DFT results

1. Ba2TiSnO6 [Pmm2]: GGA-PBEsol volume 13 Å³/atom
2. Al1 In1 N2 [R-3m]: GGA-PBEsol lattice constant a 3.075 Å, lattice constant c 15.27 Å, density 6.762 g/cm³, mean distance to the nearest neighbour 2.139 Å, shortest distance from N to its first shell of neighbours 2.090 Å, longest distance from N to its first shell of neighbours 2.288 Å
3. La1 Li1 Mo2 O8 [I-4]: GGA-PBE (remark: doubtful) hole mass (harmonic mean over directions) 2.207 m_e
4. SiO2 [P6322], +0.75% biaxial strain in the (11-20) plane: non-SCC DFTB (tight binding) volume 15 Å³/atom; vs measured: unstrained SiO2 (P3221): volume 12.55 Å³/atom (diffraction)
5. Ag6 Cl5 I1 [Cmmm]: GGA-PBEsol energy of formation -0.4 eV/atom
6. Ca1 Gd4 Pd2 Zn1 [I4/mcm]: PBE+U volume 26 Å³/atom
7. BaSrHfNbO6 [I-4m2]: GGA-PBE density of states within about 0.4 eV of the Fermi level 0.235 states/eV per atom
8. Al1 Ga2 P3 [I-4m2]: GGA-PBEsol elastic Debye temperature 457.6 K
9. AgAlSeTe [Cc]: rSCAN calculated smallest direct gap 1.484 eV
10. Mo1 Sb2 [Pnnm], on the lattice of CrSb2: GGA-PBE density of states within about 0.4 eV of the Fermi level 0.799 states/eV per atom
11. Co5 Ni1 Pd2 [P3m1], -1.5% biaxial strain in the (0001) plane: EAM (force field) volume 12 Å³/atom
12. fluorite ZrO2: DFT-LDA shear modulus (Hill average) 117.0 GPa, Young's modulus (Hill average) 306.6 GPa, elastic constant C11 573.5 GPa, elastic constant C12 118.2 GPa, elastic constant C44 72.30 GPa; vs measured: Young's modulus 200 GPa (cubic, ceramic, 293 K), C11 410 GPa (cubic, single crystal), C12 110 GPa (cubic, single crystal, Y2O3-stabilised, 4-20 wt% Y2O3), C44 60 GPa (cubic, single crystal, Y2O3-stabilised, 4-20 wt% Y2O3); ZrO2 (phase not stated): shear modulus 95 GPa (ceramic, 298 K, dense, CaO-stabilised)